DFT results

* CuPt-ordered GaInSb2: PBE volume 33.3 Å³ per atom
* Na3YBr6 (Fm-3m): r2SCAN electron effective mass 0.44 electron masses
* NbRuPb2O6 (P4/mmm, no. 123): MACE-MPA-0 (machine-learned potential) lowest optical phonon at the zone centre (negative if imaginary) -96.21 cm⁻¹
* MnSe (P63/mmc): PBEsol (remark: not the ground state) magnetic moment 1.88 μB per atom
* WTa (P2/m, no. 10): PBEsol density of states within about 0.2 eV of the Fermi level 0.737 states/eV per atom
* MoTiSe2S2 (P-6m2, no. 187), -1% isotropic strain within the (0001) plane: GFN1-xTB (tight binding) (remark: doubtful: it relaxed to a cell whose proportions differ from the given one's by over 8%) volume 18.3 Å³ per atom
* anti-NiAs-type NbN, relaxed from the NiAs structure type: r2SCAN elastic constant C13 160.8 GPa, elastic constant C33 788.8 GPa, elastic constant C44 262.4 GPa, energy relative to the P63/mmc structure 182.6 meV/atom, Poisson's ratio (Hill average) 0.269, longitudinal speed of sound in a polycrystal 8.251 km/s; vs observed: NbN (hexagonal epsilon-NbN, P63/mmc): Poisson's ratio = 0.272 (ceramic, 300 K, ultrasonic interferometry), longitudinal speed of sound = 8.77 km/s (ceramic, 300 K, ultrasonic interferometry)
* TaHf2C3 (I4/mmm, no. 139): r2SCAN (remark: doubtful: it includes the strain energy of another functional's geometry) formation energy -1.05 eV per atom
* FeNi (Cm, no. 8), -1% isotropic strain within the (001) plane: PET-OMat-S (machine-learned potential) volume 11.1 Å³ per atom; vs observed: unstrained FeNi (P4/mmm): volume = 11.49 Å³/atom (diffraction)
* Ge2SiN4 (P2_1/m, no. 11), +3% (001) biaxial strain, out-of-plane dimension fixed: LDA theoretical band gap 2.41 eV
* CrPd3K2O6 (R-3m, no. 166): PBE+U lattice constant a 6.052 Å, lattice constant c 18.96 Å
* tiemannite (HgSe): LDA longitudinal speed of sound in a polycrystal 3.058 km/s, transverse speed of sound in a polycrystal 1.336 km/s, elastic Debye temperature 148.0 K; vs observed: Debye temperature = 151 K (zincblende, from elastic constants, low-temperature limit)